Ag2HgSiS4 (No. 121) | HSE06 | theoretical least direct gap: 1.70 eV
rock salt SrS | PBE | theoretical least direct gap: 2.98 eV; vs experiment: smallest direct gap 4.83 eV (NaCl structure, 2 K, at X)
RbVN2 (No. 122) | PBE | theoretical least direct gap: 0.70 eV
Cs3PdSb (Cmcm) | HSE06 | theoretical least direct gap: 0.22 eV
K2Ta3I6Cl3 (No. 12) | rev-vdW-DF2 | theoretical least direct gap: 1.25 eV
rock salt LuN | HSE06 | theoretical least direct gap: 1.63 eV | density: 11.66 g/cm³; vs experiment: smallest direct gap 1.55 eV (optical absorption edge), density 11.59 g/cm³ (cubic, theoretical density)
CdSO4 (No. 63) | r2SCANh | theoretical least direct gap: 5.19 eV | density: 4.41 g/cm³ | energy above competing phases: -95 meV/atom; vs experiment: CdSO4 (Pmn21): density 4.69 g/cm³ (293 K)
Li2CdSiS4 (Pmn21) | HSE06 | theoretical least direct gap: 3.87 eV | density: 2.83 g/cm³ | energy above competing phases: -30 meV/atom; vs experiment: band gap 3.76 eV (orthorhombic), density 2.88 g/cm³ (orthorhombic, X-ray density)
ThTi2N4 (No. 62) | r2SCAN | theoretical least direct gap: 0.28 eV
CsCdScS3 (No. 160) | HSE06 | theoretical least direct gap: 3.22 eV
Li2(OH)Cl (Pmma) | HSE06 | theoretical least direct gap: 7.04 eV
Li4MgN2 (No. 160) | HSE06 | theoretical least direct gap: 3.39 eV
CsCl-type TlBr | r2SCAN | theoretical least direct gap: 2.33 eV; vs experiment: smallest direct gap 3.05 eV (optical)
LiCaAl3N4 (No. 88) | HSE06 | theoretical least direct gap: 4.55 eV
TlBiS2 (No. 166) | HSE06 | theoretical least direct gap: 0.83 eV; vs experiment: band gap 0.4 eV
Li2Lu2FeO5 (No. 12) | r2SCAN+U | theoretical least direct gap: 3.28 eV
CdHfO3 (No. 161) | r2SCAN | theoretical least direct gap: 3.06 eV
CoMoF6 (No. 148) | r2SCAN+U | theoretical least direct gap: 1.55 eV
Tl2ZnSnTe4 (No. 121) | HSE06 | theoretical least direct gap: 0.85 eV
GdBO3 (No. 14) | PBE | theoretical least direct gap: 2.66 eV
LiGa(PO4)F (P-1) | r2SCAN | theoretical least direct gap: 5.44 eV
Cs2MgBr4 (Pnma) | HSEsol | theoretical least direct gap: 5.39 eV | density: 3.68 g/cm³ | energy above competing phases: 16 meV/atom
SrI2 (No. 87) | HSE06 | theoretical least direct gap: 5.20 eV
SrCO3 (No. 160) | HSE06 | theoretical least direct gap: 6.47 eV | density: 3.74 g/cm³ | energy above competing phases: 36 meV/atom; vs experiment: SrCO3 (strontianite, Pnma): density 3.7 g/cm³ (298 K)
ReF4 (No. 64) | HSE06 | theoretical least direct gap: 3.15 eV
Rb2KNaS4 (No. 5) | HSE06 | theoretical least direct gap: 3.16 eV
Ra2AuSb (No. 225) | HSE06 | theoretical least direct gap: 1.37 eV
AgTa(BO3)2 (No. 148) | r2SCAN | theoretical least direct gap: 3.29 eV
BaSr2Cu3P3 (No. 189) | HSE06 | theoretical least direct gap: 0.76 eV
IrPTe (No. 198) | HSE06 | theoretical least direct gap: 2.24 eV
Cs2SbBrCl6 (Fm-3m) | HSE06 | theoretical least direct gap: 1.42 eV
Pb2OsI6 (No. 14) | HSE06 | theoretical least direct gap: 1.86 eV